DFT results

- gray Se, +2% isotropic strain within the (0001) plane: DFT (LDA) (remark: doubtful: it relaxed to a cell whose proportions differ from the given one's by over 8%; without LO-TO splitting) highest Γ-point phonon frequency 202 1/cm [expt.: unstrained Se (trigonal, P3121): highest zone-centre phonon = 238 cm⁻¹ (A1 mode, Raman)]
- magnesiochromite (MgCr$_2$O$_4$), in the MgTi$_2$O$_4$ lattice: PBE+U calculated bandgap 2.98 eV [expt.: MgCr2O4 (Fd-3m): band gap = 2.98 eV (nanostructure)]